{"compound": "BiNOF₆", "space_group": "P1̄", "method": "r2SCAN+rVV10", "volume [Å³ per atom]": 14.0}
{"compound": "CsVN₂", "space_group": "C2/c", "method": "HSE06 hybrid DFT", "calculated least direct gap [eV]": 1.93}
{"compound": "PtGa2Te2", "space_group": "R-3m", "method": "r2SCAN meta-GGA", "net magnetic moment [μB per atom]": 0.00}
{"compound": "RbNaMgSb", "space_group": "P4/nmm", "method": "r2SCAN meta-GGA", "volume [Å³ per atom]": 36.4}
{"compound": "Ba₈In₈O₁₉", "space_group": "Cm", "method": "r2SCAN meta-GGA", "shear modulus [GPa]": 42, "Young's modulus [GPa]": 109}
{"compound": "LiBe₂AlS₄", "space_group": "P2₁/c", "method": "Boltzmann equation in r2SCAN", "share of the lattice thermal conductivity that is tunnelling between modes at 300 K by the Boltzmann equation in r2SCAN [%]": 1.70, "ratio of the best direction's lattice thermal conductivity to the worst's at 300 K by the Boltzmann equation in r2SCAN": 1.53, "lattice thermal conductivity in r2SCAN at 300 K in the worst direction [W/(m K)]": 13.4, "mean width of the phonons, as a share of their frequency, at 300 K by the Boltzmann equation in r2SCAN [%]": 0.84, "mean lattice thermal conductivity at 300 K by the Boltzmann equation in r2SCAN [W/(m K)]": 17.55}
{"compound": "(101̄0) ditungsten nitride surface", "space_group": "P6₃/mmc", "method": "r2SCAN meta-GGA", "surface energy [J/m²]": 3.04}
{"compound": "(110) TaAs₄ surface", "space_group": "C2/c", "method": "r2SCAN+rVV10", "work function [eV]": 4.79}
{"compound": "K₂Zn₃Sn₂Sb₆", "space_group": "I4̄3m", "method": "r2SCAN meta-GGA", "density [g/cm³]": 5.32, "energy above competing phases [meV/atom]": 37, "cohesive energy [eV/atom]": 2.38}
{"compound": "SmPd₄Ag₅", "space_group": "P4/mmm", "method": "r2SCAN meta-GGA", "resistivity at 300 K [μΩ cm]": 7.5}
{"compound": "YbPd₂Pb", "space_group": "Fm3̄m", "method": "r2SCAN meta-GGA", "formation energy [eV per atom]": -0.66}
{"compound": "WMoO₆", "space_group": "Pc", "method": "r2SCAN+U", "electronic permittivity": 5.30, "lowest optical vibration [cm⁻¹]": 42, "highest vibration at Γ, with the longitudinal shift [cm⁻¹]": 1050, "largest principal refractive index": 2.41, "largest principal Born charge of Mo [e]": 8.55}
{"compound": "zirconium diiodide", "space_group": "P6₃/mmc", "system": "temperature: 600, bands: hse06, carriers: holes, doping: 19", "method": "perturbation theory (r2SCAN)", "electronic permittivity, as AMSET was given it": 11.5}
{"compound": "Pb₄MgSeS₄", "space_group": "I4/m", "method": "r2SCAN+rVV10", "volume [Å³ per atom]": 25.2}
{"compound": "Ni2FeS2", "space_group": "C2", "method": "r2SCAN meta-GGA", "largest atomic moment [μB]": 2.95, "magnetisation [T]": 0.00, "size of the spin polarisation at Fermi level [%]": 0.00, "lead of parallel spins over the best other order [meV per magnetic atom]": -178}
{"compound": "Li₃CaB₆C₆", "space_group": "P3̄1m", "method": "r2SCAN meta-GGA", "bulk modulus [GPa]": 141}
{"compound": "Zr₆CCl₁₂", "space_group": "R3̄", "method": "r2SCAN meta-GGA", "calculated band gap [eV]": 0.64}
{"compound": "Hg2TeF5", "space_group": "Fmm2", "method": "r2SCAN+rVV10", "net magnetic moment [μB per atom]": 0.00}
{"compound": "ZnSc₇N₈", "space_group": "Fm3̄m", "method": "r2SCAN meta-GGA", "volume [Å³ per atom]": 11.3}
{"compound": "CuPtO₃", "space_group": "C2/m", "method": "Meep, on r2SCAN+U with the gap of HSE06", "wire-grid extinction ratio at 248 nm [dB]": 35.5, "wire-grid transmittance at 248 nm [%]": 40}
{"compound": "CuBe₂BS₄", "space_group": "Pmn2₁", "method": "a fit to the RPA's screening (on r2SCAN's bands)", "inverse range of the screening [Å⁻¹]": 1.35}
{"compound": "NaLaMn2As2O", "space_group": "P4/nmm", "system": "temperature: 300", "method": "r2SCAN meta-GGA", "remark": "without scattering by spins", "lattice thermal conductivity in its best direction at 300 K by the Boltzmann equation in r2SCAN [W/(m K)]": 8.26, "mean lattice thermal conductivity with one isotope of each element at 300 K by the Boltzmann equation in r2SCAN [W/(m K)]": 6.14, "lattice thermal conductivity along a at 300 K by the Boltzmann equation in r2SCAN [W/(m K)]": 8.26, "lattice thermal conductivity along b at 300 K by the Boltzmann equation in r2SCAN [W/(m K)]": 8.26, "lattice thermal conductivity along c at 300 K by the Boltzmann equation in r2SCAN [W/(m K)]": 1.88}
{"compound": "Sr₄Ga₁₁Ge₁₂", "space_group": "Pm3̄n", "method": "r2SCAN meta-GGA", "calculated band gap [eV]": 0.00}
{"compound": "ScHO", "space_group": "P63mc", "method": "r2SCAN+rVV10", "density [g/cm³]": 3.49, "energy above competing phases [meV/atom]": 131, "cohesive energy [eV/atom]": 5.46}
{"compound": "CdIn2GeN4", "space_group": "Pmn21", "system": "temperature: 300, mass of: Ge, mass: 115.0", "method": "Boltzmann equation in r2SCAN, with Ge's mass set to 115", "share of the lattice thermal conductivity that is tunnelling between modes at 300 K by the Boltzmann equation in r2SCAN, with one element's mass changed [%]": 0.39, "share of the heat-carrying phonons' scattering that is by four-phonon collisions at 300 K by the Boltzmann equation in r2SCAN, with one element's mass changed [%]": 4.3, "free path beyond which half of the heat is carried at 300 K by the Boltzmann equation in r2SCAN, with one element's mass changed [nm]": 239.4, "lattice thermal conductivity along a at 300 K by the Boltzmann equation in r2SCAN, with one element's mass changed [W/(m K)]": 32.64, "lattice thermal conductivity along b at 300 K by the Boltzmann equation in r2SCAN, with one element's mass changed [W/(m K)]": 30.00, "lattice thermal conductivity along c at 300 K by the Boltzmann equation in r2SCAN, with one element's mass changed [W/(m K)]": 34.16}
{"compound": "TaZn3", "space_group": "Pm-3m", "method": "r2SCAN meta-GGA", "net magnetic moment [μB per atom]": 0.00}
{"compound": "spinel silver(I) molybdate", "method": "r2SCAN+U", "volume [Å³ per atom]": 14.4, "measured": "volume = 14.45 Å³/atom (298 K, diffraction)"}
{"compound": "Mg₂PtAuSnSb", "space_group": "R3m", "system": "wavelength: 633, thickness: 10", "method": "DFT (PBEsol)", "least plasma energy over polarisations [eV]": 5.75, "ratio of the second-greatest to the greatest of the three principal plasma energies": 1, "reflectance at 633 nm [%]": 31, "plasmonic quality −ε1/ε2 at 633 nm": 0.05, "lightness L*": 61, "redness a*": 5}
{"compound": "KBa₃Sn₅SbO₁₆", "space_group": "P2₁/m", "method": "r2SCAN meta-GGA", "volume [Å³ per atom]": 16.1}
{"compound": "Sc₂Tc₃Si", "space_group": "P6₃/mmc", "method": "r2SCAN meta-GGA", "shear modulus [GPa]": 60, "Young's modulus [GPa]": 163}
{"compound": "Sc4Mo5C9", "space_group": "P-6m2", "method": "phonons alone in r2SCAN, at 300 K", "mean free path of electrons at 300 K in r2SCAN [nm]": 1.7}
{"compound": "Ca₁₃Zr₂Ir₂", "space_group": "I4/mmm", "system": "wavelength: 633, thickness: 10", "method": "r2SCAN meta-GGA", "least plasma energy over polarisations [eV]": 1.22, "ratio of the second-greatest to the greatest of the three principal plasma energies": 1, "reflectance at 633 nm [%]": 61, "plasmonic quality −ε1/ε2 at 633 nm": 0.95, "lightness L*": 79, "redness a*": -1}